Computed values

When neutral Vac_{Zn} in ZnSiSe2 in Pnma (in the zinc-rich limit) is calculated with r2SCAN+rVV10, the formation energy is 2.3 eV.
We ran r2SCAN meta-GGA on the (100) surface of Pd2CuGa in I4/mmm and found that its surface formation energy is 1.6 J/m².
When Na7O3(OH) in P4/nmm is calculated with r2SCAN+rVV10, the enthalpy of formation is -1.4 eV per atom.
We ran r2SCAN meta-GGA on the (100) surface of Al2ZrSn4O13 in P2/m and found that its surface formation energy is 1.4 J/m².
When a (0 0 1)-oriented surface of barium digermanate (BaGe2O5) in Cmce is calculated with HSE06, as a correction to r2SCAN, the electron affinity χ calculated with HSE06 is 1.86 eV and the HSE06 E_vac − E_VBM at the most stable surface is 5.82 eV.
When SiSe2 (Ibam) is measured, the volume is 28.25 Å³/atom (diffraction). We ran HSE06+D3 on silicon diselenide (SiSe2) in P-4m2 and found that its atomic volume is 24 Å³ per atom.
We ran r2SCAN meta-GGA on a neutral Dy vacancy in DyRuB2 in Pnma (Dy-rich) and found that its formation energy is 4.2 eV.
When a (0 1 2)-oriented surface of nickel copper zinc antimonide (NiCu2ZnSb2) in I212121 is calculated with RPBE (remark: on (012), next to Cu and Ni), the RPBE activation energy for H2 dissociation from the gas phase is 0.43 eV and the transition-state energy E_TS for dissociative adsorption of H2 with the RPBE functional is 0.43 eV.
We ran r2SCAN for the defects, against the other code's G0W0 band edges on barium hafnium titanium oxide (Ba2HfTiO6) in Fm-3m and found that its p-type Fermi-level pinning energy relative to the G₀W₀ valence band maximum is 1.03 eV and its n-type Fermi-level limit below the G₀W₀ conduction band edge is -0.41 eV.
When TlCrS2 (phase not stated) is measured, the saturation moment per atom is 0.497 μB (powder, 3 K). When thallium chromium sulfide (TlCrS2) in R-3m is calculated with r2SCAN+rVV10 (remark: the magnetic order is undecided), the largest local moment is 2.82 Bohr magnetons, the μ_0M is 0.43 T and the energy by which FM order is favored over the best competing order is 2 meV per magnetic atom.
We ran r2SCAN meta-GGA on the CaTbFeCoSi4 (2 0 1) surface in P21/m and found that its surface formation energy is 1.4 J/m².
We ran r2SCAN+rVV10 on a (0 1 0)-oriented surface of barium oxide (Ba2O) in Ibam and found that its surface formation energy is 0.2 J/m².
We ran r2SCAN meta-GGA on H_{i} in hafnium tantalum nitride (HfTaN2) in P63/mmc and found that its H binding energy (one added atom) is -1.33 eV, its lattice volume expansion due to a single hydrogen interstitial is 3.8 Å3 and its difference in total cell magnetic moment (with minus without one interstitial H atom) is 0.00 Bohr magnetons.
We ran QSGW with the vertex on Ba2O(O2) in P4/nmm and found that its QP energy gap at the vertex-corrected QSGW level is 4.74 eV and its E_g^dir (QSGW + vertex) is 5.04 eV.
We ran PBE0 on Sr23Zr4GeO32 in Cm and found that its calculated energy band gap is 4.5 eV.
When a (0 1 0)-oriented surface of cesium aluminum telluride (CsAlTe2) in C2/c is calculated with r2SCAN meta-GGA, the surface formation energy is 0.1 J/m².
We ran r2SCAN+U, with Nd³⁺ and U = 5 eV on Rb3Nd3SeS5 in P63 (U: 5, valence: 3) and found that its r2SCAN+U band gap including 4f electrons is 2.62 eV.
When Sr10(O2)(PO4)6 in P-3 is calculated with r2SCAN meta-GGA, the compression modulus is 83 GPa.
When SiAsS in P2221 is calculated with HSE06+D3, the enthalpy of formation is -0.4 eV per atom.
When alpha-OsP4 in P21/c is calculated with r2SCAN meta-GGA, the compression modulus is 177 GPa.
When Mn2Co3IrSi2 in P-4m2 is calculated with r2SCAN meta-GGA, the calculated density is 9.55 g/cc, the energy above the convex hull of competing phases is 8 meV per atom, the cohesive energy of the solid is 5.16 eV per atom and the D(E_F) is 0.25 per eV per atom.
When CoIrGa2 in P4/mmm is calculated with r2SCAN meta-GGA, the modulus of rigidity is 78.5 GPa and the elastic modulus (E) is 208 GPa.
When Sr4La12Ni16Sn29Sb3 in Cmm2 is calculated with DFT (PBEsol), the calculated density is 7.61 g/cc, the energy above the convex hull of competing phases is 16 meV per atom and the D(E_F) is 0.47 per eV per atom.
When chalcopyrite CdSnP2 in I-42d is calculated with r2SCAN meta-GGA, the atomic volume is 26 Å³ per atom.
As measured, SbSBr (Pnma) has a volume of 26.01 Å³/atom (diffraction). When antimony sulfobromide (SbSBr) in Pnma is calculated with r2SCAN+rVV10, the atomic volume is 27 Å³ per atom.
We ran HSE06, as a correction to r2SCAN+rVV10 on the (10-14) surface of YScN2 in R-3m and found that its ionization energy (HSE06) is 3.80 eV and its hybrid-functional (HSE06) electron affinity at the most stable facet is 2.86 eV.
We ran r2SCAN meta-GGA on the spinel zinc aluminum selenide (1 0 0) surface and found that its surface formation energy is 0.5 J/m².
When RaCaSiO4 in Pnma is calculated with r2SCAN meta-GGA, the atomic volume is 15 Å³ per atom.
When TiVC2 in R-3m is calculated with r2SCAN+rVV10, the calculated density is 5.41 g/cc, the energy above the convex hull of competing phases is 19 meV per atom, the cohesive energy of the solid is 7.12 eV per atom and the D(E_F) is 0.39 per eV per atom.
When a (1 1 0)-oriented surface of molybdenum technetium arsenide (Mo4TcAs4) in I4/m is calculated with r2SCAN meta-GGA, the r2SCAN molecular adsorption energy of H2O is -0.67 eV.
We ran r2SCAN meta-GGA on intermetallic ZrIr2Zn in C2/m and found that its net magnetic moment μ is 0.0 Bohr magnetons per atom.
We ran r2SCAN+rVV10 on holmium arsenate (HoAsO4) in I41/amd and found that its atomic volume is 13 Å³ per atom.